1. CuAu-ordered InGaSb2: r2SCAN volume per atom 32.0 Å³ per atom
2. wurtzite ZnTe (P63mc), at 4.5 GPa: PBEsol volume per atom 25.9 Å³ per atom [expt.: ZnTe (P63mc) at ambient pressure: volume = 27.59 Å³/atom (diffraction)]
3. AlBN2 (P-4m2, No. 115), sheared by +3% between the [001] and [100] axes: PBE effective mass of electrons 0.41 m_0
4. CdZn2O3 (cadmium zinc oxide) (I-4m2, No. 119): PBE volume per atom 13.7 Å³ per atom